{"compound": "PdP₂O₆", "space_group": "Pmna", "system": "+3% axial strain in the [100] direction", "method": "HSE06 hybrid DFT", "remark": "without LO-TO splitting", "highest optical phonon frequency at Γ [cm-1]": 1225}
{"compound": "tin germanide SnGe", "space_group": "P6̄m2", "method": "MS-B86bl", "computed band gap E_g [eV]": 0.00}
{"compound": "Sr₃Sc₂O₅S", "space_group": "P4/mmm", "method": "MACE-MPA-0 (machine-learned potential)", "VRH shear modulus G [GPa]": 35.01, "E_Hill [GPa]": 94.46, "elastic stiffness constant C11 [GPa]": 176.1, "elastic stiffness constant C12 [GPa]": 98.36, "elastic stiffness constant C13 [GPa]": 60.90, "elastic stiffness constant C33 [GPa]": 156.6}
{"compound": "LaPd4Al3", "space_group": "R-3m", "method": "HISS", "near-Fermi-level density of states (DOS, window half-width ≈ 0.2 eV) [states/eV per atom]": 0.338, "VRH shear modulus G [GPa]": 45.77, "E_Hill [GPa]": 120.9, "elastic stiffness constant C11 [GPa]": 192.7, "elastic stiffness constant C12 [GPa]": 89.47, "elastic stiffness constant C13 [GPa]": 75.98}
{"compound": "Cu-Ag-Sn compound CuAgSn", "space_group": "P4/nmm", "method": "DFT-LDA", "near-Fermi-level density of states (DOS, window half-width ≈ 0.2 eV) [states/eV per atom]": 0.379}
{"compound": "Cd₄Hg₂S₄TeSe", "space_group": "P1", "method": "r2SCAN meta-GGA", "E_f [eV/atom]": -0.57}
{"compound": "silver cobalt boride AgCoB", "space_group": "P4/nmm", "system": "in the MgCoB lattice", "method": "HSE06 hybrid DFT", "computed band gap E_g [eV]": 0.00}
{"compound": "cesium strontium indium iodide CsSrInI₆", "space_group": "P312", "method": "r2SCAN meta-GGA", "remark": "without LO-TO splitting", "highest optical phonon frequency at Γ [cm-1]": 145}
{"compound": "hexagonal close-packed titanium", "system": "+1.5% equibiaxial strain in (101̄0)", "measured": "unstrained Ti (P63/mmc): electron–phonon coupling constant 0.38 (by McMillan's formula, from Tc and Debye temperature, mu* = 0.13)", "method": "r2SCAN meta-GGA", "electron-phonon coupling constant λ": 0.575, "electron MFP at room temperature [nm]": 2.752}
{"compound": "Ir₄P₄Te₃S", "space_group": "R3", "system": "+3% equibiaxial strain in (0001)", "method": "HSE06 hybrid DFT", "unit-cell parameter a [Å]": 8.619, "c lattice constant [Å]": 10.18, "density [g/cc]": 9.947, "mean distance to the closest neighbouring atom [Å]": 2.385, "min. Ir–1NN distance [Å]": 2.375, "d_max from Ir to its first coordination shell [Å]": 2.636}
{"compound": "TiSn3C4", "space_group": "P3m1", "method": "PET-OMAD-S (machine-learned potential)", "VRH shear modulus G [GPa]": 66.10, "E_Hill [GPa]": 170.9, "elastic stiffness constant C11 [GPa]": 249.4, "elastic stiffness constant C12 [GPa]": 99.00, "elastic stiffness constant C13 [GPa]": 72.20, "elastic stiffness constant C33 [GPa]": 254.0}
{"compound": "ZnGa₂GeN₄", "space_group": "Pmm2", "method": "PET-OMat-S (machine-learned potential)", "E_f [eV/atom]": -0.32}
{"compound": "RbAgGaF5", "space_group": "Pmmm", "method": "LMBJ", "computed band gap E_g [eV]": 6.18}
{"compound": "silver aluminum sulfide", "space_group": "P3m1", "measured": "volume 18.14 Å³/atom (diffraction)", "method": "WC", "volume [Å³ per atom]": 18.0}
{"compound": "YFe₂GeSi", "space_group": "I4mm", "system": "+0.75% equibiaxial strain in (001)", "method": "HSE06 hybrid DFT", "computed band gap E_g [eV]": 0.00}
{"compound": "Cu2Sb-type MnAlGe", "space_group": "P4/nmm", "system": "-2% biaxial strain in the (110) plane", "method": "DFT (PBEsol)", "lowest optical-branch frequency at the BZ center (negative for an imaginary mode) [cm-1]": 125.1}